## monoclinic VFeMnO<sub>6</sub> (P2<sub>1</sub>)
r2SCAN+U results
E<sub>form</sub>: -1.93 eV/atom

## monoclinic Re<sub>2</sub>TiO<sub>6</sub> (C2/m)
DFT (r2SCAN) results
crystallographic density D<sub>x</sub>: 9.15 g/cc
formation energy with respect to competing phases: 44 meV atom⁻¹
cohesion energy: 6.25 eV/atom

## cubic Rh<sub>2</sub>MgGd (Fm-3m)
DFT-PBE results
E<sub>form</sub>: -0.64 eV/atom

## CrAuS2 (R-3m)
DFT (r2SCAN) results
magnetic moment per atom: 0.00 μ_B/atom

## tetragonal FeNaS<sub>2</sub> (I-42d)
r2SCAN linear response results
spin-wave bandwidth (linear response): 191 meV
Weiss temperature from linear-response exchange parameters: -1436 K
linear-response magnon speed: 70.7 km s⁻¹

## rhombohedral Mg<sub>2</sub>O<sub>3</sub>H<sub>3</sub>Br (R-3m)
DFT-PBE results
crystallographic density D<sub>x</sub>: 2.76 g/cc
formation energy with respect to competing phases: -41 meV atom⁻¹
cohesion energy: 4.01 eV/atom

## rhombohedral In<sub>2</sub>Po<sub>2</sub>Te (R3m)
r2SCAN+rVV10 results
crystallographic density D<sub>x</sub>: 7.20 g/cc
formation energy with respect to competing phases: 34 meV atom⁻¹
cohesion energy: 2.82 eV/atom

## hexagonal VRbI<sub>3</sub> (P6<sub>3</sub>/mmc)
r2SCAN+rVV10 results
crystallographic density D<sub>x</sub>: 4.65 g/cc
formation energy with respect to competing phases: 1 meV atom⁻¹
cohesion energy: 3.22 eV/atom

## orthorhombic Cu<sub>4</sub>AsTe<sub>3</sub> (Cmm2)
DFT (r2SCAN) results
crystallographic density D<sub>x</sub>: 6.57 g/cc
cohesion energy: 3.16 eV/atom
D(E<sub>F</sub>): 0.317 per eV per atom

## tetragonal V<sub>2</sub>MgO<sub>6</sub> (I4/mmm)
DFT-PBEsol results
E<sub>form</sub>: -2.47 eV/atom
experiment: V2MgO6 (C2/m): formation enthalpy = -2200 kJ/mol (298 K, Kubaschewski's thermochemical tables)

## orthorhombic Ti<sub>2</sub>Rh<sub>3</sub>MnTe<sub>3</sub> (Imm2)
DFT (r2SCAN) results
magnetic moment per atom: 0.66 μ_B/atom

## La2TaN2 (P4/nmm)
DFT (r2SCAN) results
bulk modulus B: 133 GPa